Computed values

[the RPA on the spins' coupling (on r²SCAN+U's orbitals)] orthorhombic nickel arsenate (remark: too small to rank the orders): E_AFM − EFM (RPA) = -3 meV per magnetic atom
[PBEsol] LaVGe3 (space group P63/mmc), (11-20) surface: work function φ = 4.32 eV
[r2SCAN] omega-zirconium, (10-12) surface: work function φ = 3.54 eV [observed: Zr (P63/mmc): work function 4.05 eV (photoelectric measurement)]
[r2SCAN] Zr2Mn3Ni (space group R-3m): theoretical bandgap = 0.00 eV
[G0W0 from HSE06] brunogeierite (iron orthogermanate): smallest direct QP gap between same-spin bands from one-shot GW on HSE06 = 2.57 eV, energy separation between spin-up and spin-down conduction band minima from one-shot GW on HSE06 = 0.00 eV, bandgap from single-shot GW on top of HSE06 = 2.55 eV, valence band edge spin splitting (HSE06+G0W0) = 0.00 eV [observed: optical gap 2.3 eV (spinel, single crystal, approximate, optical absorption edge)]
[r2SCAN] Ta2Ni3Ga (space group P63/mmc), (10-11) surface: work function φ = 4.05 eV
[HSE06] Th3AsN3 (space group R-3): theoretical bandgap = 1.00 eV
[r²SCAN+U] BiFeO3 (space group P4mm): theoretical density = 7.83 g/cm3, energy relative to competing phases = 19 meV/atom [observed: BiFeO3 (R3c): density 8.4 g/cm³]
[r2SCAN] Hf4BN2 (space group Cmcm): theoretical density = 13.14 g/cm3, energy relative to competing phases = 57 meV/atom, cohesive energy of the solid = 7.22 eV/atom, Fermi-level density of states = 0.28 per eV per atom
[HSE06] MgBeSi2As4 (space group I-4): theoretical minimum direct energy gap = 1.79 eV
[HSE06] K2Pb2Se3 (space group C2/c): theoretical bandgap = 1.84 eV
[r2SCAN] Sc2Au (space group Pnma), (210) surface: surface energy γ = 1.46 J/m2